Calculated properties

Q: What does HSE06 hybrid DFT give for selenium dioxide (SeO₂) [Ama2]?
A: The calculated Eg is 4.9 eV.

As measured, GaAl2N3 (alloy, P63mc) has a band gap of 4.87 eV (film, optical transmittance and reflectance).
Task: estimate the mTASK result for GaAl₂N₃ [P-3m1] (pressurized to 12 GPa).
Answer: calculated Eg 5.1 eV

Q: What does M06 give for double perovskite NaLa₂TaO₆?
A: The calculated Eg is 6.6 eV.

Task: estimate the HSE06 hybrid DFT result for Ta2Se3 [P21/m] (-2.4% biaxial strain in the (100) plane).
Answer: calculated Eg 0.0 eV

Task: estimate the DFT-LDA result for GaAl₃N₂Sb₂ [Cmm2].
Answer: calculated Eg 0.0 eV

Task: estimate the HSE06 hybrid DFT result for VTi₂SiC₄ [P3m1] (lattice fixed to that of TaTi₂SiC₄).
Answer: calculated Eg 0.0 eV

Task: estimate the DFT-LDA result for Mn₃Ag₃O₄ [R-3m] (remark: not the ground state).
Answer: calculated Eg 0.0 eV

Q: What does HSE06 hybrid DFT give for BaBeSbH [P3m1] (lattice fixed to that of SrBeSbH)?
A: The calculated Eg is 1.9 eV.

Task: estimate the HSE06 hybrid DFT result for MgCu₂HfTe₄ [I-42m] (-2% biaxial strain parallel to (001)).
Answer: calculated Eg 1.7 eV

Q: What does HSE06 hybrid DFT give for FeRuPt4 [Cmmm]?
A: The calculated Eg is 0.0 eV.

Task: estimate the PBEsol+D3(BJ) result for Cd₃Zn₃S₄Te₂ [P3m1].
Answer: calculated Eg 0.3 eV

Q: What does DFT (PBEsol) give for MgCrO4 [I41/amd]?
A: The calculated Eg is 2.0 eV.

Task: estimate the mBEEF result for Fe2Co [P-3m1].
Answer: calculated Eg 0.0 eV

Task: estimate the HSE06 hybrid DFT result for Mg₂SeTe [I-42d] (-1.5% biaxial strain parallel to (100)).
Answer: calculated Eg 3.2 eV

Q: What does r2SCAN meta-GGA give for ZrRhSb [F-43m]?
A: The calculated Eg is 1.3 eV.

Q: What does vdW-DF-cx give for In₂Al₃As₃Sb₂ [Imm2]?
A: The calculated Eg is 0.4 eV.

Measurements on unstrained AgAlS2 (chalcopyrite, I-42d) find a band gap of 3.13 eV.
Q: What does WC give for silver aluminum sulfide (AgAlS₂) [R-3m] ((0001)-plane biaxial strain: +2%, cell clamped out of plane)?
A: The calculated Eg is 1.7 eV.

Task: estimate the HSE06 hybrid DFT result for Ga₇Sb₅As₂ [R3m] (pressurized to 4 GPa).
Answer: calculated Eg 0.3 eV

Task: estimate the r2SCAN meta-GGA result for Zr₄Mo [I4/m].
Answer: calculated Eg 0.0 eV

When Cd0.5Zn0.5S0.5Se0.5 (wurtzite, P63mc) is measured, the band gap is 2.43 eV (film, 300 K, optical transmission).
Q: What does r²SCAN0 give for ZnCdSSe [Cm] (pressurized to 1.5 GPa)?
A: The calculated Eg is 3.1 eV.

Q: What does v2-sregTM give for Hf₃MoAl₂ [P-3m1]?
A: The calculated Eg is 0.0 eV.

Q: What does HSE12+SOC give for CaCu₂GeSi [I4mm]?
A: The calculated Eg is 0.0 eV.

Task: estimate the HSE06 hybrid DFT result for ZrAl3-type Pd3In [I4/mmm] (+2% biaxial strain in the (100) plane, other dimensions held).
Answer: calculated Eg 0.0 eV

Q: What does GW (G0W0@PBE) give for GaAlN₂ [P3m1]?
A: The calculated Eg is 4.3 eV.

Q: What does HSE06 hybrid DFT give for YP₂ [P6/mmm]?
A: The calculated Eg is 0.0 eV.

Task: estimate the MS-B86bl result for K₂MgGeSeS₃ [Cm].
Answer: calculated Eg 3.1 eV

Q: What does r2SCAN meta-GGA give for InAl₅As₄Sb₂ [P3m1] (remark: doubtful: the gap is so narrow that the bands may be crossed or inverted)?
A: The calculated Eg is 0.1 eV.

Task: estimate the GW (G0W0@HSE06) result for Al₅N₂P₃ [R3m] (lattice fixed to that of Al₅N₂As₃).
Answer: calculated Eg 1.0 eV

In the lab, unstrained YInO3 (P63cm) shows a band gap of 3.8 eV (powder, diffuse reflectance edge).
Q: What does r²SCAN+rVV10 give for YInO3 [Pnma] (+1.5% shear strain between [001] and [010])?
A: The calculated Eg is 3.4 eV.

Q: What does DFT (PBEsol) give for Sr₂MgTe₃ [P-3m1]?
A: The calculated Eg is 1.6 eV.

In experiments on SrAl4O7 (C2/c), the optical gap is 5.11 eV (powder, doped with 15% Dy3+, combustion synthesis, UV absorption).
Q: What does HSE06 hybrid DFT give for strontium dialuminate (SrAl₄O₇) [C2/c] (-2% axial strain in the [010] direction)?
A: The calculated Eg is 5.7 eV.

Q: What does DFT (PBEsol) give for Hg3SSe2 [P3m1] (on the lattice of Cd3SSe2)?
A: The calculated Eg is 0.0 eV.